Within DFT (PBE), Co1 Se1 (P6<sub>3</sub>/mmc) (under 6 GPa) is found to have an atomic volume of 14.1 Å³/atom. When Co1 Se1 (P63/mmc) at ambient pressure is measured, the volume is 15.12 Å³/atom (diffraction). Cl6 Cs1 Pt1 Rb1 (F-43m) was studied in DFT (r2SCAN), where its atomic volume equals 29.1 Å³/atom. C1 Mo2 N1 Ti4 (P-3m1) (under 8 GPa) was studied in PET-MAD-S 1.6 (machine-learned potential), where its atomic volume equals 12.8 Å³/atom. Pt1 Ta1 Te4 (C2/m) was studied in rev-vdW-DF2, where its atomic volume equals 28.5 Å³/atom. Ti1 W6 (Fmmm) (+2.4% biaxial strain parallel to (001)) was studied in GFN1-xTB (tight binding), where its atomic volume equals 17.2 Å³/atom. Within PBE+D3(BJ), HfZrTi2O8 (Pmm2) is found to have an atomic volume of 10.5 Å³/atom. Within DFT (PBEsol), Cd5HgS6 (Cm) (+1.5% biaxial strain in the (001) plane) is found to have an atomic volume of 25.3 Å³/atom. WCu5 (P6322) (at 3 GPa) was studied in PET-MAD-S 1.6 (machine-learned potential), where its atomic volume equals 12.1 Å³/atom. Within GFN1-xTB (tight binding), SnGeSi (Pmm2) (-0.75% uniaxial strain along [001]) is found to have an atomic volume of 25.9 Å³/atom. Within RPBE, Bi1 Br1 Mn2 (P3m1) is found to have an atomic volume of 26.5 Å³/atom. Within DFT (PBE), As1 Ga4 P1 Sb2 (P1) (P1 site ordering, fraction of unlike pairs = 58%) is found to have an atomic volume of 25.9 Å³/atom. Within vdW-DF-cx, Al3 B5 N8 (Pmm2) is found to have an atomic volume of 9.8 Å³/atom. Cu2O (Pn-3m) (-1.2% biaxial strain in the (111) plane) was studied in DFT (PBE), where its atomic volume equals 13.3 Å³/atom. Measurements on unstrained Cu2O (Pn-3m) find a volume of 12.96 Å³/atom (diffraction). C1 Hg1 K4 S1 (R3m) (+2% biaxial strain parallel to (0001)) was studied in DFT (PBEsol), where its atomic volume equals 30.8 Å³/atom. Ga1 Nb9 Ni4 (I4/mcm) was studied in DFT (PBE), where its atomic volume equals 15.9 Å³/atom. NiFe (R-3m) was studied in revPBE, where its atomic volume equals 11.7 Å³/atom. In experiments on NiFe (P4/mmm), the volume is 11.49 Å³/atom (diffraction).